## cubic aluminum monoselenide (space group Fm-3m, cubic)
r2SCAN+SOC results
calculated E_gap: 0.00 eV

## tetragonal FrInO2 (space group I-42d, tetragonal)
HSE06 results
calculated E_gap: 3.14 eV

## monoclinic Hf2PtSe3Te3 (space group Cm, monoclinic)
TM results
calculated E_gap: 0.27 eV

## 2H-WS2 (space group P63/mmc), -3% uniaxial strain along [1-100]
HSE06+D3(BJ) results
calculated E_gap: 1.60 eV
experimental value: unstrained WS2 (layer-type, P63/mmc): band gap = 1.35 eV

## monoclinic GaAlS3 (space group Cc, monoclinic), +1.5% uniaxial strain along [001]
PBEsol results
calculated E_gap: 2.13 eV

## Hf2Mo (space group I4/mmm)
HSE06 results
calculated E_gap: 0.00 eV

## cubic GeSi5N8 (space group F-43m, cubic), -0.8% uniaxial strain along [111]
RS-DDH results
calculated E_gap: 5.12 eV

## monoclinic lead metaniobate (space group C2/m, monoclinic)
r2SCAN results
calculated E_gap: 2.89 eV

## Sn3HfO8 (space group P-4m2), at 2.5 GPa
r2SCAN results
calculated E_gap: 3.06 eV

## LaYCu2S4 (space group P-3m1), +0.75% biaxial strain in the (11-20) plane
M11 results
calculated E_gap: 7.68 eV

## MoBr6 (space group P-31m), at 3 GPa
HISS results
calculated E_gap: 0.70 eV

## orthorhombic Ta2NbPt3Al6 (space group Cmmm, orthorhombic)
r2SCAN results
calculated E_gap: 0.00 eV

## trigonal MgCd2O3 (space group P-3m1, trigonal), +1.5% biaxial strain in the (0001) plane
M08-HX results
calculated E_gap: 5.21 eV

## tetragonal In4P2AsSb (space group P-42m, tetragonal)
PBEsol results
calculated E_gap: 0.00 eV

## orthorhombic Ti2ZnGe3 (space group Amm2, orthorhombic), -1% biaxial strain in the (100) plane
r2SCAN results
calculated E_gap: 0.00 eV

## orthorhombic Pd3Ag (space group Pmm2, orthorhombic)
MS-PBEl results
calculated E_gap: 0.00 eV

## monoclinic bismuth selenide (space group P2_1/m, monoclinic)
AM05 results
calculated E_gap: 0.93 eV
experimental value: Bi2Se3 (R-3m): band gap = 0.3 eV (298 K)

## Mg2ZnCdS4 (space group I-4)
DD-r2SCANH results
calculated E_gap: 4.35 eV

## rhombohedral Ge5Si3C2 (space group R3m, rhombohedral)
HSE03 results
calculated E_gap: 0.00 eV

## rhombohedral ScCa2BiO6 (space group R3, rhombohedral), +1.12% shear strain between [0001] and [11-20]
r2SCAN results
calculated E_gap: 2.80 eV

## tetragonal Li2HgBr4 (space group I-42m, tetragonal), at 1 GPa
r2SCAN+D4 results
calculated E_gap: 2.77 eV

## tetragonal Ag2In5Al (space group I4/mmm, tetragonal)
HSE06 results
calculated E_gap: 0.00 eV

## trigonal AlPSnS (space group P3m1, trigonal)
DD-RSH-CAM results
calculated E_gap: 1.82 eV

## cubic hydrogen (space group Pa-3, cubic), at 3 GPa
GW (G0W0 from r2SCAN) results
calculated E_gap: 13.48 eV
experimental value: H2 (P63/mmc) at ambient pressure: band gap = 14.5 eV (vacuum-ultraviolet absorption)